{"compound": "CoRhBaAs2", "space_group": "#22", "method": "DFT (LDA)", "calculated band-gap energy [eV]": 0.0}
{"compound": "anatase TiO2", "system": "(100) biaxial strain, ε = +1%", "method": "DFT-PBEsol", "calculated band-gap energy [eV]": 2.1, "lab value": "unstrained TiO2 (anatase, I41/amd): band gap = 3.2 eV"}
{"compound": "Al3AgTi4", "space_group": "#139", "system": "in the unit cell of Sc4AgAl3", "method": "HISS", "calculated band-gap energy [eV]": 0.0}
{"compound": "Rb5InC2O6F2", "space_group": "Pm", "method": "hybrid DFT (HSE06)", "calculated band-gap energy [eV]": 4.4}
{"compound": "KFrI2", "space_group": "#166", "system": "(0001) biaxial strain, ε = -1.5%", "method": "hybrid DFT (HSE06)", "calculated band-gap energy [eV]": 4.6}
{"compound": "RhScLa", "space_group": "#129", "method": "DFT (r2SCAN)", "calculated band-gap energy [eV]": 0.0}
{"compound": "GaAlPSb", "space_group": "I212121", "method": "hybrid DFT (HSE06)", "calculated band-gap energy [eV]": 1.1}
{"compound": "BiSn6Au3Sb2", "space_group": "#12", "method": "HISS", "calculated band-gap energy [eV]": 0.0}
{"compound": "CoMoTiHf", "space_group": "#99", "method": "DFT (r2SCAN)", "calculated band-gap energy [eV]": 0.0}
{"compound": "AuFrS", "space_group": "#63", "method": "DFT (LDA)", "calculated band-gap energy [eV]": 1.0}
{"compound": "MoHf3N", "space_group": "#221", "method": "DFT-PBEsol", "calculated band-gap energy [eV]": 0.0}
{"compound": "Hf2OS", "space_group": "#194", "system": "in the unit cell of Hf2CS", "method": "DFT-PBEsol", "calculated band-gap energy [eV]": 0.0}
{"compound": "Li3Sb", "space_group": "Immm", "method": "HSE06@PBE", "calculated band-gap energy [eV]": 1.2, "lab value": "Li3Sb (hexagonal, P63/mmc): band gap = 1.0 eV (n-type)"}
{"compound": "ordered In0.25Ga0.75P0.5As0.5", "space_group": "#156", "method": "hybrid DFT (HSE06)", "calculated band-gap energy [eV]": 0.9}
{"compound": "TiPbF6", "space_group": "#225", "system": "+3% uniaxial strain parallel to [001]", "method": "hybrid DFT (HSE06)", "calculated band-gap energy [eV]": 5.6}
{"compound": "Ag4C2S5O", "space_group": "#1", "method": "HSEsol", "calculated band-gap energy [eV]": 1.4}
{"compound": "Al5NP3Sb", "space_group": "#8", "method": "DFT (r2SCAN)", "calculated band-gap energy [eV]": 0.0}
{"compound": "SnNiPd", "space_group": "#129", "method": "hybrid DFT (HSE06)", "calculated band-gap energy [eV]": 0.0}
{"compound": "L12 Rh3Ti", "system": "-3% uniaxial strain parallel to [001]", "method": "hybrid DFT (HSE06)", "calculated band-gap energy [eV]": 0.0, "lab value": "unstrained Rh3Ti (Pm-3m): band gap = 0 eV (a metal, no gap)"}
{"compound": "BiMg4SbN6", "space_group": "#8", "method": "hybrid DFT (HSE06)", "calculated band-gap energy [eV]": 2.0}
{"compound": "GaB3AsBi3", "space_group": "#8", "method": "DFT-PBEsol", "calculated band-gap energy [eV]": 0.0}
{"compound": "ordered Ge0.375Si0.625C", "space_group": "#156", "method": "hybrid DFT (HSE06)", "calculated band-gap energy [eV]": 2.3}
{"compound": "ordered Hf0.5Ti0.5GeO4", "space_group": "#82", "system": "external pressure of 8 GPa", "method": "TPSSh", "calculated band-gap energy [eV]": 3.8}
{"compound": "ordered Cs2ZnSn0.5Si0.5", "space_group": "#38", "method": "OFR2", "calculated band-gap energy [eV]": 0.6}
{"compound": "InSbTe3", "space_group": "#8", "method": "BEEF-vdW", "remark": "doubtful: so small a gap may close between the k-points", "calculated band-gap energy [eV]": 0.0}
{"compound": "NiCu2SiS3Te", "space_group": "#8", "method": "hybrid DFT (HSE06)", "remark": "doubtful", "calculated band-gap energy [eV]": 0.8}
{"compound": "YKSe2", "space_group": "#160", "method": "DFT (r2SCAN)", "calculated band-gap energy [eV]": 2.5}
{"compound": "HgAg2GeTe4", "space_group": "#121", "method": "HSE12", "calculated band-gap energy [eV]": 0.5}
{"compound": "Ti2CAs", "space_group": "#160", "method": "HSE03", "calculated band-gap energy [eV]": 0.0}
{"compound": "Sc3YP4", "space_group": "#221", "method": "hybrid DFT (HSE06)", "calculated band-gap energy [eV]": 0.0}
{"compound": "ordered In0.25Ga0.75P0.25Sb0.75", "space_group": "#156", "method": "HSE12+SOC", "calculated band-gap energy [eV]": 0.3}
{"compound": "Rb2Li2PbO4", "space_group": "C2/m", "method": "DD-RSH-CAM", "calculated band-gap energy [eV]": 4.3}